Computed values

- Ni3Fe3O8 (space group R-3m): DFT (r2SCAN) formation energy -1.5 eV per atom
- LaCuZnP2 (space group P3m1): r²SCAN+rVV10 calculated band gap 0.2 eV
- fluorite-type PbO2: DFT (PBE) volume 13 Å³ per atom; vs observed: PbO2 (P42/mnm): volume = 13.88 Å³/atom (diffraction)
- GdPd5PtBi (space group P4/mmm): DFT (r2SCAN) formation energy -0.5 eV per atom
- CaMoSiN4 (space group I-4): DFT (PBE) calculated band gap 2.1 eV
- KCo2P2 (space group I4/mmm): DFT (r2SCAN) volume 18 Å³ per atom
- Cs2Pb4O7 (space group P-3): DFT (r2SCAN) density 7.28 g/cm³, energy above competing phases 106 meV/atom, cohesive energy 3.62 eV/atom
- LiF (space group Fm-3m): DFT (PBEsol) volume 8 Å³ per atom; vs observed: volume = 8.17 Å³/atom (diffraction)
- Eu2HfO4 (space group P21/c): hybrid DFT (HSE06) band gap by HSE06 2.04 eV
- In2ZrBr6 (space group P4/mnc): r²SCAN+rVV10 magnetic moment 0.0 μB per atom
- Tl4Ca3O9 (space group C2/m): hybrid DFT (HSE06) volume 14 Å³ per atom
- Ba2Ni3N2 (space group Cmce): DFT (r2SCAN) density 5.90 g/cm³, cohesive energy 4.44 eV/atom, states at Fermi level 0.37 per eV per atom
- IrTe6Cl3 (space group R-3c): hybrid DFT (HSE06) calculated band gap 0.6 eV
- Na5Ti3O8 (space group R-3m): r²SCAN+rVV10 volume 11 Å³ per atom
- LiMnAs (space group P4/nmm): DFT (r2SCAN) largest atomic moment 3.80 μB, magnetisation 0.00 T, lead of parallel spins over the best other order -492.7 meV per magnetic atom; vs observed: ordered moment = 3.72 μB (tetragonal, antiferromagnetic, for Mn, 1.6 K, neutron powder diffraction)
- forsterite (Mg2SiO4) (space group Pnma), non-spin-polarized: r²SCAN+U formation energy -3.2 eV per atom; vs observed: Mg2SiO4 (Pnma): formation enthalpy = -2177 kJ/mol (298 K, Kubaschewski's thermochemical tables)
- PuHf2O6 (space group P21/c): DFT (r2SCAN) (remark: the magnetic order is undecided) largest atomic moment 3.55 μB, magnetisation 0.43 T, lead of parallel spins over the best other order 0.0 meV per magnetic atom
- BaAu3Ge (space group P4/nmm): DFT (r2SCAN) volume 24 Å³ per atom
- Ta4NiC3S2 (space group R-3m): a learned potential, which relaxed it where DFT didn't volume, as a learned potential alone relaxes it 12.74 Å³ per atom, formation energy, as a learned potential alone relaxes it -0.767 eV per atom, energy above rivals, as a learned potential alone relaxes it 69 meV per atom
- RbMoRe2As3 (space group Immm): r²SCAN+rVV10 calculated band gap 0.0 eV
- NiAuSn2 (space group P-3m1): DFT (r2SCAN) shear modulus 40 GPa, Young's modulus 108 GPa
- Y6RuI10 (space group P-1): hybrid DFT (HSE06) calculated least direct gap 0.74 eV
- LuAgS2 (space group I41md): r²SCANh calculated band gap 1.9 eV
- orthorhombic CuTe: DFT (r2SCAN) density 6.57 g/cm³, cohesive energy 3.16 eV/atom, states at Fermi level 0.35 per eV per atom; vs observed: density = 7.09 g/cm³ (orthorhombic, 298 K), cohesive energy = 578 kJ/mol (heats of formation)